Computed values

CdI2-type vanadium(II) iodide [P-3m1], -1.5% axial strain in the [1-100] direction; HSE06+D3; maximum spin magnetic moment on a single atom 2.698 μ_B; elastic strain energy 1.249 meV atom⁻¹; σ (uniaxial, tension positive) -0.784 GPa
Ir3O8W [R-3]; PBEsol; lowest optical-branch frequency at the BZ center (negative for an imaginary mode) 105.1 1/cm
CVW [P31m]; r2SCAN; electron-phonon resistivity at 300 K 38.1 μΩ-cm
PdSnZr [P6_3/mmc]; PBEsol; E_form -0.75 eV/atom
AgCaSe4SrY [P2/m]; HSE06; E_form -1.79 eV/atom
strontium aluminum niobate (Sr2AlNbO6) [Fm-3m]; optB88-vdW; cell volume per atom 12.1 Å³ per atom
Pb3S2Se2Sn [Cmmm], external pressure of 4 GPa; PBEsol (remark: without LO-TO splitting); ω_max(Γ) 234 1/cm
barium plumbate (BaPbO3) [R-3]; SevenNet-0 (machine-learned potential); cell volume per atom 18.2 Å³ per atom [experiment: BaPbO3 (C2/m): volume = 15.47 Å³/atom (diffraction)]
InS3Sc [P2_1/m]; PET-OMat-S+D3(BJ) (machine-learned potential) (remark: without LO-TO splitting); ω_max(Γ) 363 1/cm
FePt2Ni [P4/mmm], -2.25% uniaxial strain along [001]; OFR2; cell volume per atom 13.2 Å³ per atom
O2P2Pt [R-3m], external pressure of 3 GPa; r²SCAN+rVV10 (remark: without LO-TO splitting); ω_max(Γ) 619 1/cm
CZr3 [Immm]; HSE06; lowest optical-branch frequency at the BZ center (negative for an imaginary mode) 153.3 1/cm